Benchmark for usovite (Ba2CaMgAl2F14)

Volume: calculated: r2SCAN meta-GGA 12.85 Å³/atom; r2SCAN+rVV10 12.64 Å³/atom | experiment: 12.85 Å³/atom (diffraction)
Density: calculated: r2SCAN+rVV10 4.33 g/cm³; r2SCAN meta-GGA 4.26 g/cm³ | experiment: 4.26 g/cm³ (usovite, calculated from X-ray cell); 4.18 g/cm³ (usovite, measured specific gravity)